Computed values

| crystal | space group | case | method | result | measured |
|---|---|---|---|---|---|
| CrB-type VB | Cmcm | - | r2SCAN | mass density 5.72 g/cc; decomposition energy (negative if stable) -56 meV per atom; cohesive energy 6.35 eV per atom; density of states at the Fermi level 0.28 per eV per atom | density = 5.6 g/cm³ |
| Tl3AlCl6 | Cmc21 | - | r²SCAN+rVV10 | magnetic moment 0.00 μB/atom | - |
| ScPd | Pm-3m | - | r2SCAN | mass density 7.03 g/cc; decomposition energy (negative if stable) -66 meV per atom; cohesive energy 4.97 eV per atom; density of states at the Fermi level 0.60 per eV per atom | - |
| rock-salt InP | Fm-3m | - | r2SCAN | r2SCAN Fermi-surface spread of the superconducting gap Δk, including any spin-orbit correction 65 %; clean-limit London penetration depth (r2SCAN, with any spin-orbit correction) 46 nm; coherence length ξ of the defect-free superconductor from r2SCAN, with any correction for spin-orbit interaction 37 nm; λ⟨ω²⟩ 314 meV²; logarithmic average phonon frequency ω_log in r2SCAN, including any spin-orbit correction 14.0 meV | - |
| PbSnO3 | R-3 | (0001) surface | r²SCAN+rVV10 | surface energy σ 0.16 J/m^2 | - |
| BaSi | Cmcm | - | r²SCAN, with independent particles | k_film(365 nm) 2.42; optical constant n of the film at a wavelength of 365 nm 2.85 | - |
| ordered Cr2Ga0.5Al0.5C | P-6m2 | - | r²SCAN, Reuss's bound at 300 K | BR (300 K, r2SCAN) 150.3 GPa | - |
| Sr3Ta4O12 | Im-3m | - | r2SCAN | shear modulus μ 109 GPa; Young's modulus E 276 GPa | - |
| Na2AlRhO4 | C2/m | - | Boltzmann equation in r²SCAN | coherence fraction κC/(κP + κC) at 300 K from r2SCAN BTE calculations 1.78 %; r2SCAN anisotropy ratio (max/min) of the lattice thermal conductivity κL at 300 K 2.96; smallest principal value of the lattice thermal conductivity tensor at 300 K calculated with the r²SCAN functional 8.25 W/m·K; mean relative phonon linewidth at 300 K (r2SCAN) 1.1 %; directionally averaged lattice thermal conductivity κL at 300 K from the r2SCAN phonon BTE 16.96 W/m·K | - |
| FePt2 | I4/mmm | (103) slab | r2SCAN | surface energy σ 1.84 J/m^2 | - |
| Sr2Pt4In3 | Cmce | - | r2SCAN | compression modulus 99 GPa | - |
| Ba5Ga6O14 | Cmc21 | - | DD-RSH-CAM with spin-orbit coupling | computed energy band gap 6.33 eV | - |
| V3TcB4 | Pmm2 | - | isotropic Eliashberg theory in r²SCAN | isotropic Eliashberg Tc 0.6 K | - |
| CaIn2P2 | P63/mmc | gap: HSE06 | r²SCAN+rVV10 with the gap of HSE06, with independent particles | thickness needed to block 193 nm light to OD 3 45 nm; optical constant n of the film at a wavelength of 193 nm 1.21; k_film(193 nm) 2.46 | - |
| zinc-blende MnTe | - | - | r2SCAN | mass density 4.83 g/cc; decomposition energy (negative if stable) 21 meV per atom; cohesive energy 3.34 eV per atom | MnTe (P63/mmc): cohesive energy = 585 kJ/mol (heats of formation); MnTe (α, NiAs type, P63/mmc): density = 6.062 g/cm³ (298 K, X-ray unit cell volume) |
| fluorite CdF2 | Fm-3m | - | Boltzmann equation in r²SCAN | coherence fraction κC/(κP + κC) at 300 K from r2SCAN BTE calculations 9.15 %; κph anisotropy ratio (max/min, 300 K, r2SCAN-BTE) 1.00; lattice thermal conductivity along the least conductive direction at 300 K (BTE, r2SCAN) 4.46 W/m·K; r2SCAN BTE mode-averaged phonon linewidth normalized by frequency at 300 K 7.21 %; average lattice thermal conductivity at 300 K (r2SCAN) 4.46 W/m·K | thermal conductivity = 4.3 W/(m K) (300 K) |
| MgHg2Se3 | Imm2 | - | AMSET without the carriers' screening of phonons (r²SCAN's bands fitted to HSE06's, with spin-orbit coupling) | μe (AMSET, 600 K) 150 cm² V⁻¹ s⁻¹; n-type PF_max at 600 K calculated with AMSET 3.0 μW/(cm K²); AMSET-predicted Seebeck coefficient α at 600 K for 10¹⁹ cm⁻³ electron doping -124 uV/K; peak n-type ZT at 600 K with an assumed lattice thermal conductivity 0.15; second-best-axis μn at 600 K computed with AMSET 141 cm² V⁻¹ s⁻¹; Fröhlich scattering rate for electrons in the pristine material at 600 K 103.5 per ps | - |
| anosovite-type Ta3N5 | - | - | r2SCAN | κph,a (300 K, r2SCAN BTE) 16.63 W/m·K; BTE-calculated b-direction phonon thermal conductivity κph at 300 K in r2SCAN 11.06 W/m·K; lattice thermal conductivity along the c axis at 300 K (BTE, r2SCAN) 13.71 W/m·K; Λ50 at 300 K (phonon BTE, r2SCAN) 77.3 nm; isotopically pure average lattice thermal conductivity at 300 K (r2SCAN, BTE) 13.80 W/m·K; r2SCAN BTE 4ph share of heat-carrying phonon scattering at T = 300 K 5.2 % | - |
| ilmenite-type CoTiO3 | - | - | r2SCAN | max. atomic moment 2.52 μ_B; magnetization 0.00 T; energy gain of the FM state over the most stable alternative spin configuration -5 meV per magnetic atom | ordered moment = 3.08 μB (for Co, at 1.5 K, by neutron diffraction, on a powder) |
| Y2ReAl3 | R-3m | - | r2SCAN | magnetic moment 0.00 μB/atom | - |
| Ta3Ir5 | Cmmm | - | r²SCAN+rVV10 | volume 15.3 Å³/atom | - |
| K2Mg2Si2O7 | P-31m | - | r2SCAN | compression modulus 122 GPa | - |
| LaMg8Al4 | I4/mmm | (001) slab | r2SCAN | electron work function 4.11 eV | - |
| Sn2Ge2O7 | P-1 | - | r²SCAN+rVV10 | mass density 5.56 g/cc; decomposition energy (negative if stable) 109 meV per atom; cohesive energy 4.92 eV per atom | - |